Simulation summary

ScTiSe2 in P-3m1
functional: DFT-r2SCAN
largest atomic moment: 1.38 μB
magnetisation: 0.00 T
size of the spin polarisation at Fermi level: 0.0 %
lead of parallel spins over the best other order: -100.7 meV per magnetic atom

FeAlO2(OH)2 in Pm
functional: r2SCAN+rVV10
largest atomic moment: 3.83 μB
magnetisation: 0.00 T
lead of parallel spins over the best other order: -53 meV per magnetic atom

Fe₂BO₄ in Fd-3m
functional: r2SCAN+U
largest atomic moment: 3.77 μB
magnetisation: 1.74 T
size of the spin polarisation at Fermi level: 100 %
lead of parallel spins over the best other order: 22 meV per magnetic atom

Na₃Mn₂Sb₃O₁₂ in R3
functional: r2SCAN+U
remark: the magnetic order is undecided
largest atomic moment: 4.26 μB
magnetisation: 0.10 T
lead of parallel spins over the best other order: -8 meV per magnetic atom

manganese disulphide in Pnnm
functional: r2SCAN+rVV10
largest atomic moment: 4.21 μB
magnetisation: 0.00 T
lead of parallel spins over the best other order: -140 meV per magnetic atom
experiment: MnS2 (Pa-3): ordered moment = 5 μB (for Mn, 4.2 K)

LaCo₂Ga in Pmma
functional: DFT-PBE
largest atomic moment: 1.17 μB
magnetisation: 0.30 T
size of the spin polarisation at Fermi level: 61 %
lead of parallel spins over the best other order: 5 meV per magnetic atom

CaMnCu₃Ge₃ in P4/nmm
functional: r2SCAN+rVV10
largest atomic moment: 3.91 μB
magnetisation: 0.00 T
size of the spin polarisation at Fermi level: 0.0 %
lead of parallel spins over the best other order: -43 meV per magnetic atom

VTcCl6 in P1
functional: r2SCAN+rVV10
largest atomic moment: 2.07 μB
magnetisation: 0.00 T
lead of parallel spins over the best other order: -151 meV per magnetic atom

double perovskite Ca₂MnReO₆ in P2₁/c
functional: DFT-r2SCAN
largest atomic moment: 3.86 μB
magnetisation: 0.00 T
lead of parallel spins over the best other order: -23 meV per magnetic atom
experiment: ordered moment = 4.35 μB (for Mn, at 2 K, by neutron diffraction, on a powder)

CoMoCl₅ in P-1
functional: r2SCAN+rVV10
largest atomic moment: 2.52 μB
magnetisation: 0.43 T

EuCO₂Cl in C2/m
functional: DFT-r2SCAN
largest atomic moment: 6.66 μB
magnetisation: 1.05 T
lead of parallel spins over the best other order: 3 meV per magnetic atom

sodium manganese(III) oxide in P2₁/c
functional: r2SCAN+U
largest atomic moment: 3.33 μB
magnetisation: 0.00 T
lead of parallel spins over the best other order: -21.7 meV per magnetic atom
experiment: NaMnO2 (C2/m): ordered moment = 2.92 μB (for Mn)

GdMgAgZn in F-43m
functional: DFT-PBE
largest atomic moment: 7.04 μB
magnetisation: 0.00 T
size of the spin polarisation at Fermi level: 0.0 %
lead of parallel spins over the best other order: -12 meV per magnetic atom

RbFeF₃ in C2/m
functional: r2SCAN+rVV10
largest atomic moment: 3.45 μB
magnetisation: 0.32 T
lead of parallel spins over the best other order: -28 meV per magnetic atom
experiment: RbFeF3 (Pm-3m): ordered moment = 4.6 μB (for Fe); RbFeF3 (phase not stated): saturation moment per atom = 0.103 μB (1.46 K, weak spontaneous moment)

η-diiron carbide
functional: DFT-r2SCAN
remark: the magnetic order is undecided
largest atomic moment: 1.94 μB
magnetisation: 1.58 T
size of the spin polarisation at Fermi level: 67 %
lead of parallel spins over the best other order: 3 meV per magnetic atom
experiment: Fe2C (ε): saturation moment per atom = 1.15 μB

FeNiH in P4/mmm
functional: DFT-r2SCAN
largest atomic moment: 2.56 μB
magnetisation: 1.63 T
size of the spin polarisation at Fermi level: 28 %
lead of parallel spins over the best other order: 81 meV per magnetic atom